{"compound": "CdSnO2", "space_group": "I-42d", "method": "WC", "theoretical band gap E_g [eV]": 0.00}
{"compound": "monoclinic SnCu₂SeS₂", "space_group": "C2/m", "method": "PBEsol", "density of electronic states g(E) within roughly 0.4 eV on either side of the Fermi level [states/eV per atom]": 0.485}
{"compound": "tetragonal NiAg₈", "space_group": "I4/mmm", "method": "PBEsol", "crystallographic density D_x [g/cc]": 10.69, "mean distance to the closest neighbouring atom [Å]": 2.770, "cell parameter a [Å]": 8.472, "lattice parameter c [Å]": 3.990, "average of the 12 shortest interatomic distances from the Ag site [Å]": 2.828}
{"compound": "tetragonal carbon tetrabromide", "space_group": "I-42m", "method": "rVV10", "harmonic mean of the directional hole effective masses [mₑ]": 1.330}
{"compound": "orthorhombic MoCu₅", "space_group": "Cmmm", "system": "cell parameters taken from MoNi₅", "method": "PBEsol", "mean distance to the closest neighbouring atom [Å]": 2.466, "average of the 12 shortest interatomic distances from the Cu site [Å]": 2.503}
{"compound": "cubic Rh₇Ag", "space_group": "Fm-3m", "method": "HSE12s", "lowest Γ-point phonon frequency excluding acoustic modes (imaginary reported as negative) [cm-1]": 103.4}
{"compound": "cubic yttrium monoselenide", "space_group": "F-43m", "method": "r2SCAN", "V/N [Å^3/atom]": 32.4, "experiment": "YSe (Fm-3m): volume = 23.19 Å³/atom (diffraction)"}
{"compound": "orthorhombic CaRhS₃", "space_group": "Cmcm", "method": "SevenNet-l3i5 (machine-learned potential)", "remark": "doubtful: it relaxed to a cell whose proportions differ from the given one's by over 8%", "V/N [Å^3/atom]": 19.0}